Task: estimate the PET-OMat-S (machine-learned potential) result for Cs2RbKCd4Sb4 (C2/m) (at 6 GPa).
Answer: volume per atom 30 Å³ per atom

Task: estimate the r2SCAN+rVV10 result for Fe4STe3 (P4mm).
Answer: volume per atom 21 Å³ per atom

Task: estimate the HSE06 hybrid DFT result for Ag2In4BiSbSe4 (No. 21).
Answer: volume per atom 31 Å³ per atom

Task: estimate the HSE06 hybrid DFT result for VGa2 (No. 180).
Answer: volume per atom 15 Å³ per atom

Task: estimate the PET-OMat-S (machine-learned potential) result for BaCaRh4In2 (No. 10).
Answer: volume per atom 25 Å³ per atom

Task: estimate the AM05 result for Cs2NaMnH6 (No. 164).
Answer: volume per atom 20 Å³ per atom

Task: estimate the DFT (PBEsol) result for TiCo4Ge3 (I4/mmm).
Answer: volume per atom 12 Å³ per atom

Q: What does r2SCAN meta-GGA give for MnRh2WO8 (No. 65)?
A: The volume per atom is 11 Å³ per atom.

Q: What does DFT (PBEsol) give for SrCaIrRh3 (No. 160)?
A: The volume per atom is 18 Å³ per atom.

Q: What does DFT (PBEsol) give for Rh3Tl4 (No. 166)?
A: The volume per atom is 19 Å³ per atom.

As measured, Ti (Im-3m) has a volume of 17.68 Å³/atom (298 K, diffraction).
Q: What does DFT (PBEsol) give for β-titanium?
A: The volume per atom is 17 Å³ per atom.

Task: estimate the DFT (PBEsol) result for TaRu2Al5 (No. 139).
Answer: volume per atom 15 Å³ per atom

Task: estimate the DFT (PBEsol) result for Ba2ZnP2 (No. 36).
Answer: volume per atom 29 Å³ per atom

Task: estimate the HSE06 hybrid DFT result for LaHfSbO6 (No. 149) (under biaxial strain of -0.5% in the (11-20) plane).
Answer: volume per atom 14 Å³ per atom

Task: estimate the r2SCAN+rVV10 result for Pt5PbP (No. 123).
Answer: volume per atom 16 Å³ per atom

Q: What does SevenNet-l3i5 (machine-learned potential) give for WCo2Zn (No. 123) (under biaxial strain of -1.6% in the (001) plane) (remark: doubtful: it relaxed to a cell whose proportions differ from the given one's by over 8%)?
A: The volume per atom is 12 Å³ per atom.

Q: What does PET-OMat-S (machine-learned potential) give for Ni2PdCuIn8 (No. 89)?
A: The volume per atom is 20 Å³ per atom.

When Ti2N (P42/mnm) is measured, the volume is 12.37 Å³/atom (diffraction).
Task: estimate the HSE06 hybrid DFT result for ε-dititanium nitride.
Answer: volume per atom 12 Å³ per atom

Task: estimate the TPSS result for AlIn2N2P (No. 156).
Answer: volume per atom 17 Å³ per atom

Q: What does DFT-LDA give for AlBSb2 (No. 160)?
A: The volume per atom is 23 Å³ per atom.

Q: What does DFT (PBEsol) give for FeIr2 (No. 164) (spin-parallel state)?
A: The volume per atom is 13 Å³ per atom.

Task: estimate the PET-OMat-S (machine-learned potential) result for YCoIn5 (P4/mmm) (+2.4% uniaxial strain along [001]).
Answer: volume per atom 23 Å³ per atom

Task: estimate the rev-vdW-DF2 result for ZrP2O6F2 (No. 164).
Answer: volume per atom 14 Å³ per atom

Task: estimate the DFT-LDA result for BaMg2Au2 (No. 139).
Answer: volume per atom 24 Å³ per atom